First-principles data

LDA run on tetragonal Fe2B [#140] finished: mean atomic volume = 8.2 Å³/atom; vs experiment: volume = 9.24 Å³/atom (diffraction)